Simulation summary

[r²SCAN] orthorhombic neptunium: Debye temperature from elastic wave velocities = 282.9 K; vs experiment: Debye temperature = 163 K (298 K, calorimetric)
[SOGGA11] orthorhombic Cu6Ni5Mn (space group Immm): magnetic moment per atom = 0.39 μ_B/atom
[r²SCAN+rVV10] Zr3C (space group P6322) (remark: doubtful: the average over energy may be far from the value at the Fermi level itself, and can even change the other way): mean density of states in a window of roughly ±0.2 eV centred on EF = 0.834 states/eV per atom
[EV93] monoclinic In2CaSiO6 (space group Cc), -1.2% equibiaxial strain in (001): conduction-band effective mass = 0.39 m_e
[HSE06] orthorhombic AuCr3 (space group Cmmm) (remark: not the ground state; doubtful): calculated E_gap = 0.00 eV
[MACE-MPA-0 (machine-learned potential)] tetragonal AlTlSrSe4 (space group P4/nbm) (remark: without LO-TO splitting): highest phonon wavenumber at q = 0 (without LO–TO splitting) = 326 cm-1
[mTASK] monoclinic In4Au4TeSe7 (space group Pm): calculated smallest valence-to-conduction band gap at the same k-point = 2.515 eV
[LDA] orthorhombic C2H6Cl5TaTe (space group Cmc21), shear strain of +3.6% between the [010] and [001] directions: calculated E_gap = 1.74 eV
[HSE06+D3] hexagonal xenon (space group P63/mmc), at 1.5 GPa: calculated smallest valence-to-conduction band gap at the same k-point = 7.498 eV, shear modulus (VRH average) = 3.61 GPa, VRH Young's modulus = 9.57 GPa, C11 = 14.35 GPa, C12 = 7.75 GPa, C13 = 5.22 GPa; vs experiment: Xe (solid, Fm-3m) at ambient pressure: band gap = 9.3 eV (55 K)
[DD-RSH-CAM] C6H6Cl6FeO9Ru2 (space group P-1), at 1.5 GPa: magnetic moment per atom = 0.13 μ_B/atom
[HSE06] monoclinic SnHgNa2SSe3 (space group Cm) (remark: doubtful): reciprocal of the direction-averaged inverse hole effective mass = 1.010 m_e
[HSE06] trigonal ZnMg5Se3Te3 (space group P3m1), +0.75% equibiaxial strain in (11-20): calculated smallest valence-to-conduction band gap at the same k-point = 2.437 eV, reciprocal of the direction-averaged inverse hole effective mass = 0.408 m_e, strain energy Es = 0.688 meV/atom, average in-plane normal stress (+ tensile, − compressive) = 0.528 GPa
[SevenNet-0 (machine-learned potential)] tetragonal Cu2SrBaS2F2 (space group P4mm) (remark: without LO-TO splitting): highest phonon wavenumber at q = 0 (without LO–TO splitting) = 288 cm-1
[LDA (VWN)] trigonal VNbSSe3 (space group P3m1): magnetic moment per atom = 0.00 μ_B/atom
[rev-vdW-DF2] orthorhombic Pb2SeTe (space group Pmn21): calculated E_gap = 0.49 eV; vs experiment: PbSe0.5Te0.5 (alloy, Fm-3m): band gap = 0.3 eV (300 K, optical gap)
[r²SCAN+D3(BJ)] monoclinic InGeS3 (space group C2/m): unit cell dimension a = 12.29 Å, lattice parameter b = 3.628 Å, lattice parameter c = 10.12 Å, density ρ = 4.175 g/cm³, nearest-neighbor distance averaged over all atoms = 2.311 Å, cell angle beta (conventional cell) = 90.56 deg